[r²SCAN+rVV10] Ca2ScAsS2 (space group P3m1): calculated band gap = 0.00 eV
[DFT (PBEsol)] MnFe2B (space group Pnma), (010) surface: surface energy = 3.30 J/m2
[r2SCAN meta-GGA] Fe3Ge (space group I4/mmm): largest atomic moment = 2.70 μB, magnetisation = 1.84 T, size of the spin polarisation at Fermi level = 37 %, lead of parallel spins over the best other order = 122 meV per magnetic atom; vs expt.: Fe3Ge (Pm-3m): ordered moment = 2.2 μB (for Fe, magnetization and Mossbauer spectroscopy); Fe3Ge (hexagonal D0_19 (ε), P63/mmc): saturation moment per atom = 1.65 μB (0 K)
[r2SCAN meta-GGA] MoOs8Ir (space group Amm2): bulk modulus = 407 GPa
[r2SCAN meta-GGA] Mg3W7N12 (space group P-31m): shear modulus = 212 GPa, Young's modulus = 508 GPa
[r²SCAN+DMFT on the frontier bands at 600 K] La2MgMoO6 (space group P21/c), bands: r2scan, kelvin: 600: instantaneous local moment along one axis by DMFT on the frontier bands = 1.99 μB
[r2SCAN meta-GGA] PdTe2 (space group R-3m): shear modulus = 13 GPa, Young's modulus = 35 GPa
[r2SCAN meta-GGA] InWO (space group P-3): formation energy = -0.97 eV/atom
[PBEsol+DMFT at 600 K] Nb5N6 (space group P63/mcm): magnetic ions' share of the states at the poorer edge of the gap by DMFT, taken as 0 if there is no gap or a wide band sets it = 0.00 %
[r²SCAN+rVV10] Nb5ZnGa3 (space group P63/mcm), spin-restricted: density = 8.37 g/cm³, cohesive energy = 5.33 eV/atom, states at Fermi level = 0.484 per eV per atom
[r2SCAN meta-GGA] (0 0 1)-oriented Cr3W2O15 surface (space group I-4), spin-restricted: surface energy = 0.22 J/m2
[r²SCAN+rVV10] AgZnBSe3 (space group Pc): calculated least direct gap = 1.92 eV
[r2SCAN meta-GGA] Ba3NiTe4 (space group Cmcm) (remark: the magnetic order is undecided): net magnetic moment = 0.00 μB/atom
[r2SCAN meta-GGA] Nb2ReCoB3 (space group Cmcm) (remark: the magnetic order is undecided): net magnetic moment = 0.00 μB/atom
[HSE06, with r²SCAN's spin-orbit correction and a shift set by hand] Zn2AsI (space group I-42d), light: lamp, lifetime: 1, gap: HSE06, bands: semilocal, shift: -0.2 (remark: with an input set by hand): calculated band gap in the cell = 1.77 eV
[r2SCAN meta-GGA] CaCoCrWSe6 (space group P1) (remark: the magnetic order is undecided): net magnetic moment = 0.13 μB/atom